Zr3Ga2 (No. 127), in the Nb3Ga2 lattice by RPBE -> density of states within about 0.2 eV of the Fermi level 0.924 states/eV per atom
Nb3WO8 (No. 65), at 3 gigapascals by PET-MAD-S 1.6 (machine-learned potential) -> volume 11.5 Å³ per atom
wurtzite BP (P63mc) by PBE -> volume 11.7 Å³ per atom; vs experiment: BP (F-43m): volume 11.77 Å³/atom (diffraction)
Hf2WVO8 (Cmmm), +1% biaxial strain in the (100) plane by PBEsol -> magnetic moment 0.25 μB per atom
YCrGe3 (No. 194), ferromagnetically ordered by PBEsol -> volume 17.4 Å³ per atom
Heusler MnCo2Si (No. 225) by LDA -> magnetic moment 1.25 μB per atom; vs experiment: saturation moment per atom 1.268 μB (L2_1 full Heusler, 4 K, neutron diffraction)
MnZnSSe (No. 8) by PBE -> lattice constant a 6.844 Å, lattice constant b 4.003 Å, lattice constant c 6.917 Å, density 4.295 g/cm³, mean distance to the nearest neighbour 2.393 Å, β of the conventional cell 109.2 °
barium monoferrite (BaFe2S4), +2% [100] uniaxial strain by PBE+U -> largest spin moment on one atom 3.671 μB
ordered ZnS0.5Se0.5 (No. 156), +2% (0001) biaxial strain by PBEsol -> volume 21.3 Å³ per atom
RhCuAl4 (No. 97), +1.2% [001] uniaxial strain by PBEsol -> volume 15.0 Å³ per atom
HfSiS (No. 129), in the HfSiSe lattice by PBE+D3(BJ) (remark: doubtful) -> density of states within about 0.2 eV of the Fermi level 0.128 states/eV per atom
MgHf2O5 (No. 63) by MACE-MPA-0 (machine-learned potential) -> formation energy -3.48 eV per atom
Ba2SnPbO6 (Fm-3m), -1% biaxial strain in the (001) plane by HSE06 -> calculated smallest direct gap 0.497 eV
InGa2AlAs4 (Pm) by PBE+D3 (remark: doubtful: the gap is so narrow that the bands may be crossed or inverted) -> calculated smallest direct gap 0.045 eV
Ta2VMn (No. 10), -1% (001) biaxial strain by vdW-DF-cx -> density of states within about 0.2 eV of the Fermi level 0.950 states/eV per atom, mean Fermi velocity 3.837 10⁵ m/s, energy relative to the unstrained cell 2.882 meV/atom, mean in-plane stress, positive in tension -2.887 GPa
MnFeCoNi9 (No. 38) by PET-OMat-S (machine-learned potential) (remark: without LO-TO splitting) -> highest zone-center phonon 285 cm⁻¹
SnVN2 (No. 166), in the PbVN2 lattice by PBEsol -> mean Fermi velocity 4.965 10⁵ m/s
PdCd3 (No. 221) by PBEsol -> density of states within about 0.2 eV of the Fermi level 0.305 states/eV per atom, mean Fermi velocity 12.19 10⁵ m/s, shear modulus (Hill average) 29.57 GPa, Young's modulus (Hill average) 80.97 GPa, elastic constant C11 122.4 GPa, elastic constant C12 93.49 GPa
Ge3N4 (I-43d) by vdW-DF-cx (remark: doubtful: it includes the strain energy of another functional's geometry) -> formation energy -0.18 eV per atom; vs experiment: Ge3N4 (phase not stated): formation enthalpy -61.9 kJ/mol (298 K)
ordered Ta0.5Nb0.5Ir (No. 123) by PBEsol -> lattice constant a 2.847 Å, lattice constant c 7.695 Å, density 17.52 g/cm³, mean distance to the nearest neighbour 2.781 Å, shortest distance from Ta to its first shell of neighbours 2.777 Å, longest distance from Ta to its first shell of neighbours 2.847 Å
HfSnO4 (No. 123) by PBEsol -> hole mass (harmonic mean over directions) 0.902 m_e
tetradymite-type Sb2SeTe2 (R-3m), +1.2% uniaxial strain along [0001] by PBE+D3(BJ) (remark: without LO-TO splitting) -> highest zone-center phonon 181 cm⁻¹; vs experiment: unstrained Sb2SeTe2 (rhombohedral tetradymite-type, R-3m): highest zone-centre phonon 168 cm⁻¹ (300 K, polarised micro-Raman)
L12 Pt3Zn (Pm-3m) by PBE -> formation energy -0.32 eV per atom
Rb5CuSe3 (No. 189), +2% (11-20) biaxial strain by PET-OMat-S (machine-learned potential) -> volume 42.0 Å³ per atom